MgZrIrTl in F-43m / HSE06 / formation energy per atom -0.40 eV/atom
cubic perovskite SrSiO3 / r2SCAN / formation energy per atom -2.99 eV/atom; vs experiment: SrSiO3 (C2/c): formation enthalpy -371.2 kcal/mol (single crystal, 298 K)
Ti3Cu4 in I4/mmm / PET-OMat-S (machine-learned potential) / formation energy per atom -0.13 eV/atom; vs experiment: formation enthalpy -68 kJ/mol (calorimetry)
Mo3Al5 in Fmm2 / MACE-MPA-0 (machine-learned potential) / formation energy per atom -0.16 eV/atom
Sr2Pd2Mn2SiGe3 in C2 / r2SCAN / formation energy per atom -0.63 eV/atom
PbSc2SnO6 in R3 / MACE-MPA-0 (machine-learned potential) / formation energy per atom -2.56 eV/atom
SrBeAsH in P3m1 / PBEsol / formation energy per atom -0.77 eV/atom
MgCaO2 in Pmmn / optB88-vdW / formation energy per atom -3.27 eV/atom
Pb3S2Se in C2/c / r²SCAN+rVV10 / formation energy per atom -0.71 eV/atom
Re3Se4Te2 in P-3m1 / r²SCAN+rVV10 / formation energy per atom 0.08 eV/atom
Ag2Ni3In in R-3m / mBEEF (remark: doubtful: it includes the strain energy of another functional's geometry) / formation energy per atom 0.14 eV/atom
V4AgCuC2 in P-6m2 / HSE06 (remark: doubtful: it includes the strain energy of another functional's geometry) / formation energy per atom -0.29 eV/atom
Nb4CN in Cmmm / r²SCAN+D3(BJ)-ATM / formation energy per atom -0.75 eV/atom
Mg2ZnIn in Cmmm / r2SCAN / formation energy per atom -0.05 eV/atom
kesterite Ag2ZnSiSe4 / r²SCAN+D3(BJ)-ATM / formation energy per atom -0.46 eV/atom
FrAgF5 in C2/m / r²SCAN+SOC (remark: doubtful: it includes the strain energy of another functional's geometry) / formation energy per atom -1.68 eV/atom
Mg2ScAl3O8 in R-3m / LDA (remark: doubtful: it includes the strain energy of another functional's geometry) / formation energy per atom -3.47 eV/atom
CaPdGe in P63/mmc / vdW-DF-cx (remark: doubtful: it includes the strain energy of another functional's geometry) / formation energy per atom -0.73 eV/atom
cubic Li3Sb / rMS-RPBEl / formation energy per atom -0.63 eV/atom
Nb2V2GeSi in P4mm / LDA / formation energy per atom -0.58 eV/atom
Ba2SrHf3O9 in P-3m1 / r2SCAN (remark: doubtful: it includes the strain energy of another functional's geometry) / formation energy per atom -3.62 eV/atom
HfAuGa in F-43m / HSE06 / formation energy per atom -0.56 eV/atom
Si7C in Pmm2 / HSE06 / formation energy per atom 0.15 eV/atom
TiWCr2 in Fm-3m / LDA / formation energy per atom -0.05 eV/atom